Within r2SCAN+D3(BJ), Hf2TiSe4Te2 (P3m1, #156) (using the Hf2ZrSe4Te2 cell parameters) is found to have a mean distance to the nearest neighbour of 2.717 Å and a mean distance from the Ti site to its 6 nearest neighbours of 2.616 Å.
VNiF (R3m, #160) (-0.75% (0001) biaxial strain) was studied in LDA, where its density of states within about 0.2 eV of the Fermi level equals 0.973 states/eV per atom and its mean Fermi velocity equals 2.565 10⁵ m/s.
Within HSE06@PBE, Li2AgF3 (C2/m, #12) is found to have a calculated smallest direct gap of 4.110 eV.
GeScGaSe4 (I-4m2) (on the lattice of GeScSbSe4) was studied in PBE, where its density of states within about 0.2 eV of the Fermi level equals 0.362 states/eV per atom.
Within PET-OMat-S (machine-learned potential), TaNb2C3 (Immm, #71) (-0.75% uniaxial deformation along [001]) is found to have a volume of 11.3 Å³/atom.
ordered CdS0.75Te0.25 (Amm2, #38) (+3% (010) biaxial strain) was studied in Stillinger-Weber (force field), where its volume equals 28.1 Å³/atom.
ordered Hf0.5Zr0.5N (P4/nmm, #129) was studied in PBE, where its volume equals 11.9 Å³/atom.
Within PBE, Co7Si4 (P-6m2, #187) (FM) is found to have a spin polarisation near the Fermi level of -20.32 % and a largest spin moment on one atom of 0.875 μB.
Within HSE06, MnMoN2 (P6_3/mmc, #194) is found to have a net moment of 0.78 μB/atom.
CrH2 (Fm-3m) was studied in LDA (remark: not the ground state; doubtful), where its largest spin moment on one atom equals 0.000 μB.
GaSnN2 (R-3m) (at 7.5 GPa) was studied in PBE, where its lattice constant a equals 3.206 Å, its lattice constant c equals 15.82 Å, its density equals 7.658 g/cm³ and its mean distance to the nearest neighbour equals 2.235 Å.
dhcp palladium (P6_3/mmc, #194) (+1% (0001) biaxial strain) was studied in MEAM (force field), where its volume equals 14.9 Å³/atom. Experiment gives unstrained Pd (Fm-3m) a volume of 14.71 Å³/atom (diffraction).
Within LDA, In4Ga2P3As3 (Cm, #8) (+1.5% (001) biaxial strain) is found to have a lattice constant a of 18.15 Å, a lattice constant b of 4.150 Å, a lattice constant c of 8.112 Å, a density of 5.121 g/cm³, a mean distance to the nearest neighbour of 2.479 Å and a shortest distance from As to its first shell of neighbours of 2.464 Å.
Sn4Ge3 (C2/m, #12) (under 6 GPa) was studied in PBE, where its volume equals 23.1 Å³/atom.
Within MACE-MPA-0+D3(BJ) (machine-learned potential), ordered Cd0.5Zn0.5Ga2O4 (F-43m, #216) (+1.2% uniaxial deformation along [110]) is found to have an energy relative to the unstrained cell of 0.824 meV/atom and a uniaxial stress, positive in tension of 1.971 GPa.
Within PBE, ordered AlP0.5As0.5 (R3m, #160) (+3% uniaxial deformation along [0001]) is found to have a hole mass (harmonic mean over directions) of 0.271 m_e, an energy relative to the unstrained cell of 7.856 meV/atom and a uniaxial stress, positive in tension of 3.881 GPa.